Calculated properties

Q: What does HSE06+D3(BJ) give for 2H-niobium diselenide?
A: The minimum optical phonon frequency ω_min at the Γ point (imaginary modes negative) is 23.33 cm-1.

Task: estimate the r²SCAN result for Sc2IrZn (space group Fm-3m).
Answer: near-Fermi-level density of states (DOS, window half-width ≈ 0.2 eV) 0.507 states/eV per atom, mean Fermi speed 5.456 10⁵ m/s, Drude plasma energy ħω_p averaged over directions 4.874 eV and orientation-averaged ρλ product 11.64 10⁻¹⁶ Ω m²

Q: What does r²SCAN give for HfTaNb (space group I4mm)?
A: The basal-plane resistivity scaling figure of merit (ρ_0λ) is 5.918 10⁻¹⁶ Ω m² and the product of resistivity and electron mean free path along the c direction is 10.38 10⁻¹⁶ Ω m².

Task: estimate the r²SCAN result for Ti3Co2Cu (space group P4/mmm, no. 123) ((001) plane strained biaxially by +1.5%).
Answer: near-Fermi-level density of states (DOS, window half-width ≈ 0.2 eV) 0.635 states/eV per atom, spin polarization around the Fermi energy 35.76 %, largest local magnetic moment (spin contribution) 1.510 Bohr magnetons, energy relative to the unstrained structure 3.775 meV/atom and ⟨σ_∥⟩ (tension positive) 3.025 GPa

Task: estimate the PBEsol result for CaCdZn2S4 (space group Amm2, no. 38).
Answer: calculated direct band gap 1.657 eV

Q: What does HSEsol give for SrCaZnGa (space group F-43m, no. 216) (remark: doubtful)?
A: The mean Fermi speed is 7.425 10⁵ m/s.

Q: What does PBEsol give for magnesium selenide (space group Cmc2_1, no. 36)?
A: The volume is 26.2 Å^3/atom.

Task: estimate the HISS result for TiAuZn (space group P4mm, no. 99).
Answer: calculated E_gap 0.00 eV

Q: What does PBEsol give for Nb3C (space group Cmcm)?
A: The volume is 14.1 Å^3/atom.

Q: What does r²SCAN give for MgV2S2O4 (space group C2/m, no. 12)?
A: The volume is 15.9 Å^3/atom.

Task: estimate the mBEEF result for ScNi4Cu (space group F-43m) (at 2 GPa).
Answer: calculated E_gap 0.00 eV

Q: What does PBEsol give for NbRh2Al (space group P4/mmm, no. 123) (remark: without LO-TO splitting)?
A: The maximum zone-center phonon frequency (no LO-TO splitting) is 341 cm-1.

Q: What does PBEsol+D3(BJ) give for Cs3H2F (space group Immm) (+0.75% biaxial strain in the (001) plane)?
A: The volume is 27.3 Å^3/atom.

Task: estimate the optB88-vdW result for In3PAsBi (space group Imm2, no. 44).
Answer: E_form -0.10 eV atom⁻¹

Q: What does HSEsol give for Cd5Mn3Se4Te4 (space group R3m) (remark: not the ground state)?
A: The largest local magnetic moment (spin contribution) is 4.614 Bohr magnetons.

Q: What does TPSS give for AlB4N5 (space group I-4m2) (-1.5% biaxial strain in the (001) plane)?
A: The energy relative to the unstrained structure is 7.238 meV/atom and the ⟨σ_∥⟩ (tension positive) is -11.25 GPa.

Q: What does PBEsol give for ordered Ga0.5Al0.5N (space group Pmn2_1, no. 31) ((001) plane strained biaxially by -4.5%)?
A: The volume is 10.2 Å^3/atom.

Task: estimate the PBEsol result for Zr2CO (space group R-3m, no. 166) (uniaxial ε_[0001] = +1%, ε_⊥ = 0).
Answer: calculated E_gap 0.00 eV

Q: What does PET-OMAD-S (machine-learned potential) give for MgTaRuIr (space group F-43m, no. 216)?
A: The G_H is 112.1 GPa, the Hill Young's modulus E_H is 287.2 GPa, the C11 is 343.2 GPa, the C12 is 156.9 GPa, the C44 is 126.8 GPa and the Poisson's ratio (Voigt–Reuss–Hill average) is 0.281.

Q: What does HSE06 give for LaCo2Si2 (space group I4/mmm, no. 139) (in the unit cell of LaOs2Si2)?
A: The calculated E_gap is 0.00 eV.

Q: What does PET-OMat-S (machine-learned potential) give for Heusler MnCo2Ge (at 5 GPa)?
A: The volume is 11.5 Å^3/atom.

Q: What does r2SCAN-L give for Fr2RhF5 (space group P4/mmm, no. 123) ((001) plane strained biaxially by -1%)?
A: The largest local magnetic moment (spin contribution) is 0.000 Bohr magnetons.

Task: estimate the rev-vdW-DF2 result for AuCoP (space group F-43m, no. 216).
Answer: calculated E_gap 0.00 eV

Task: estimate the HSE06 result for TiRuNiAl (space group F-43m, no. 216) (in the unit cell of HfRuNiAl) (remark: doubtful; without LO-TO splitting).
Answer: maximum zone-center phonon frequency (no LO-TO splitting) 274 cm-1

Q: What does r²SCAN give for ZrAgAl (space group P-6m2, no. 187) (uniaxial ε_[0001] = +1.5%, ε_⊥ = 0)?
A: The calculated E_gap is 0.00 eV.

Q: What does LAK give for TaTi3C4 (space group Cmmm, no. 65)?
A: The near-Fermi-level density of states (DOS, window half-width ≈ 0.2 eV) is 0.202 states/eV per atom.

Q: What does HSE06 give for ordered AlP0.8Sb0.2 (space group Imm2, no. 44)?
A: The calculated direct band gap is 1.209 eV.

Q: What does MGGAC give for BaGa2B2O7 (space group R32, no. 155)?
A: The calculated E_gap is 4.94 eV.

Q: What does HSE06 give for FrKCl2 (space group R-3m)?
A: The calculated E_gap is 5.79 eV.

Q: What does HSE06 give for GeSbTe3 (space group P21/m) (at 0.5 GPa) (remark: doubtful)?
A: The near-Fermi-level density of states (DOS, window half-width ≈ 0.2 eV) is 0.467 states/eV per atom.

Q: What does PBEsol give for SrAlInSnO6 (space group R3, no. 146) ((11-20) plane strained biaxially by +2%)?
A: The energy relative to the unstrained structure is 6.912 meV/atom and the ⟨σ_∥⟩ (tension positive) is 3.733 GPa.

Task: estimate the r²SCAN result for alpha-tin monoxide (remark: doubtful: the gap is so narrow that the bands may be crossed or inverted).
Answer: calculated E_gap 0.08 eV
When SnO (P4/nmm) is measured, the band gap is 0.7 eV.